Simulation summary

At the HSE06 hybrid DFT level, BaSBr [C2/m] shows a theoretical band gap of 2.83 eV. At the GGA-PBEsol level, Al₃Ti₉C₂N [P3̄m1] (biaxial ε∥ = -3.6%, (101̄0) plane) shows a volume of 13.4 Å³/atom. At the HSE06 hybrid DFT level, SnLi₂GeTe₄ [Cm] (remark: doubtful: it includes the strain energy of another functional's geometry) shows a formation energy of -0.50 eV/atom. At the PET-OMat-S (machine-learned potential) level, Pt₄Zr₂HfGe₄ [Immm] shows a bulk modulus of 164 GPa. At the MACE-MPA-0 (machine-learned potential) level, HfTaSi4C6 [Cm] shows a lowest optical phonon at the zone centre (negative if imaginary) of 88.05 cm⁻¹. At the r2SCAN meta-GGA level, Hg3PdGa2Al3 [P-62m] shows an elastic constant C11 of 82.00 GPa, an elastic constant C12 of 75.87 GPa, an elastic constant C13 of 65.12 GPa, an elastic constant C33 of 76.23 GPa and an elastic constant C44 of -9.52 GPa. At the r²SCAN+SOC level, Fr4CaP2 [R-3m] shows a volume of 53.1 Å³/atom. According to PET-OMat-S (machine-learned potential), YCu3Al2 [Cmmm] has a lowest optical phonon at the zone centre (negative if imaginary) of 87.50 cm⁻¹. At the GGA-PBEsol level, PbLi₂F₆ [P321] shows an elastic constant C33 of 50.70 GPa, an elastic constant C44 of 15.59 GPa, a Poisson's ratio (Hill average) of 0.311, a longitudinal speed of sound in a polycrystal of 3.405 km/s, a transverse speed of sound in a polycrystal of 1.783 km/s and an elastic Debye temperature of 258.8 K. At the N12 level, FeB-type TiSi [Pnma] (+1.2% [001]/[100] shear strain) shows a density of states within about 0.2 eV of the Fermi level of 0.326 states/eV per atom, an energy relative to the unstrained cell of 0.681 meV/atom and a shear stress of 1.298 GPa. According to GGA-PBEsol, Ru₄Ir₃ [Imm2] has a density of states within about 0.2 eV of the Fermi level of 0.901 states/eV per atom. According to MACE-MPA-0 (machine-learned potential), Mo2CrPtN [P4/mmm] has an elastic constant C44 of 115.4 GPa, a Poisson's ratio (Hill average) of 0.322, a longitudinal speed of sound in a polycrystal of 6.128 km/s, a transverse speed of sound in a polycrystal of 3.143 km/s and an elastic Debye temperature of 444.2 K. At the PET-OMat-S (machine-learned potential) level, SnCdAsP [Ama2] (ordered C2 structure with 58% unlike-atom pairs) shows a shear modulus (Hill average) of 24.23 GPa, a Young's modulus (Hill average) of 62.33 GPa, a highest zone-centre vibration of the computed cell of 299.8 cm⁻¹, an energy relative to the I212121 order of 2.765 meV/atom, a Poisson's ratio (Hill average) of 0.286 and a longitudinal speed of sound in a polycrystal of 4.010 km/s. At the HSEsol level, MoIrNi [P21/m] (-1.5% biaxial strain in the (001) plane) shows a volume of 12.8 Å³/atom. At the r2SCAN meta-GGA level, Ga₃ZnCa [I4̄m2] shows a bulk modulus of 65 GPa. According to DFT-LDA, LiB₃S₅ [P1] has a theoretical band gap of 2.20 eV. According to r2SCAN meta-GGA, MgSbTe2I [C2/m] has a lattice constant a of 14.31 Å, a lattice constant b of 4.263 Å, a lattice constant c of 11.00 Å, a density of 5.226 g/cm³, a mean distance to the nearest neighbour of 2.874 Å and a β of the conventional cell of 90.30 °. At the GGA-PBEsol level, SrCaCoMoO6 [I-4] (remark: doubtful: two programs disagree under PBEsol) shows a spin polarisation near the Fermi level of -69.71 %. At the HSE06 hybrid DFT level, Pt₉Pd₃Sc₂Mg₂ [Cm] (ordered Cm structure with 33% unlike-atom pairs) (remark: doubtful: it includes the strain energy of another functional's geometry) shows an energy relative to the I4/mmm order of 0.647 meV/atom. At the PET-OMat-S (machine-learned potential) level, SnGe₁₂C₃ [Pm] shows a formation energy of 0.44 eV/atom. At the EAM (force field) level, NiAg6Al [P4/mmm] shows a bulk modulus of 108 GPa. As measured, Pd3Co (phase not stated) at ambient pressure has an ordered moment of 2 μB (for Co, neutron diffraction). At the GGA-PBEsol level, Pd₃Co [R3̄m] (pressure: 5 GPa) shows a density of states within about 0.2 eV of the Fermi level of 1.062 states/eV per atom, a mean Fermi velocity of 3.586 10⁵ m/s, a spin polarisation near the Fermi level of -47.14 %, a largest spin moment on one atom of 1.990 μB and an orbital moment of the most magnetic element of 0.110 μB. At the r²SCAN+D3(BJ) level, HAlS₂ [Pmn2₁] (remark: doubtful) shows a reflectance at 589 nm of 16.68 %, a refractive index at 589 nm of 2.381 and an extinction coefficient at 589 nm of 0.000. At the N12 level, PdSi [C2/m] shows a density of states within about 0.2 eV of the Fermi level of 0.270 states/eV per atom. According to GGA-PBEsol, Co₂Fe₃ [C2/c] has a bulk modulus of 312 GPa. According to HSE06 hybrid DFT, Al₃Ga₂P₅ [Cm] (+0.75% uniaxial strain parallel to [100]) has a theoretical band gap of 2.26 eV. At the rev-vdW-DF2 level, Mo₃TiSe₂Te₆ [P3m1] (-1.5% biaxial (0001) strain at constant perpendicular cell length) shows a density of states within about 0.4 eV of the Fermi level of 0.376 states/eV per atom, an energy relative to the unstrained cell of 5.526 meV/atom and a mean in-plane stress, positive in tension of -2.344 GPa. At the HSE06+D3 level, Ga₂ZnS₄ [P3̄m1] (pressure: 8 GPa) shows an electron effective mass of 0.42 m_e. At the GGA-PBEsol level, Ni₂RhCr [F222] (biaxial ε∥ = +2.4%, (001) plane) (remark: doubtful: it relaxed to a cell whose proportions differ from the given one's by over 8%) shows a density of states within about 0.4 eV of the Fermi level of 1.298 states/eV per atom, a largest spin moment on one atom of 1.466 μB and a mean in-plane stress, positive in tension of 7.297 GPa. At the PET-OMat-S (machine-learned potential) level, Al₅N₃As₂ [R3m] shows a lowest optical phonon at the zone centre (negative if imaginary) of 22.73 cm⁻¹. In the lab, SnCu2Te3 (phase not stated) shows a formation enthalpy of -118.7 kJ/mol (298 K, EMF). At the GGA-PBEsol level, SnCu₂Te₃ [Imm2] shows a formation energy of -0.09 eV/atom. Experiment gives CrCuO2 (R-3m) an ordered moment of 2.8 μB (for Cr, give or take 0.2, the largest moment of an elliptical helix, at 5 K, by neutron diffraction, on a single crystal). At the DD-PBE0 level, CrCuO₂ [P6₃/mmc] (AFM ↑↓↑↓) shows a largest spin moment on one atom of 2.859 μB.